DFT results

1. W2Mo2S7Se, sheet: DFT (PBE) (remark: doubtful) conduction band minimum below the vacuum level 3.99 eV
2. LaYLu2O6 in P-3m1: DFT-LDA crystallographic density Dx 7.582 g/cm^3, ⟨dNN⟩ 2.178 angstrom, a 3.687 angstrom, unit cell dimension c 12.53 angstrom, ⟨d⟩ from the Lu site to its 2 NNs 2.129 angstrom
3. alpha-CsCl, +1.5% equibiaxial strain in (001), other strain components zero: DFT-LDA (remark: without LO-TO splitting) highest phonon wavenumber at q = 0 (without LO–TO splitting) 103 cm-1 [expt.: CsCl (Pm-3m): highest zone-centre phonon 101 cm⁻¹ (film, far-infrared transmission)]
4. YTiO3 in R-3c: DFT (PBE) a 5.586 angstrom, unit cell dimension c 13.05 angstrom, crystallographic density Dx 5.220 g/cm^3, ⟨dNN⟩ 2.066 angstrom, shortest Ti nearest-neighbor distance 2.029 angstrom
5. ordered InP0.5As0.5 in F-43m: DFT (r2SCAN) computed energy gap 0.50 eV
6. CoAgAl2 in P4/mmm: r²SCAN+rVV10 net magnetic moment μ 0.16 μB/atom
7. wurtzite CdSe: DFT (r2SCAN) bulk modulus 52 GPa [expt.: bulk modulus 53 GPa]
8. Sr2PbZrO6 in Fm-3m, under an applied pressure of 5 GPa: SCAN computed energy gap 3.25 eV
9. GeSi2N4 in P2_1/m: DFT (PBEsol) cell volume per atom 11.1 Å³/atom
10. Sb2Te3, two-dimensional structure, in-plane strain: -1.5%, biaxial: DFT (PBEsol) computed smallest valence-to-conduction band gap at the same k-point 0.974 eV
11. HfZrVN3 in Imm2, +2% equibiaxial strain in (001): TPSS near-Fermi-level density of states (DOS, window half-width ≈ 0.2 eV) 0.388 states/eV per atom, spin polarisation of the electronic states near the Fermi level 18.43 %, maximum spin magnetic moment on a single atom 1.540 Bohr magnetons
12. Bi3Sb in Pm: DFT-LDA lowest ω_opt(Γ) (< 0 if imaginary) 24.46 cm-1
13. ordered Zr0.5Ti0.5SSe, two-dimensional structure, uniaxial strain of +2% parallel to the shortest primitive vector: DFT (r2SCAN) E_strain 3.001 meV per atom, 2D uniaxial stress σ (positive in tension) 1.404 N/m
14. K2In2Fe2O7 in P-31m: PBE+U a 5.538 angstrom, unit cell dimension c 7.059 angstrom
15. CoBN2 in P-6m2: r²SCAN+rVV10 near-Fermi-level density of states (DOS, window half-width ≈ 0.2 eV) 0.371 states/eV per atom, Fermi velocity averaged over the Fermi surface 5.802 10⁵ m/s
16. CrTaTe4 in P2/m, alternating spin-up and spin-down (100) planes: rev-vdW-DF2 cell volume per atom 26.7 Å³/atom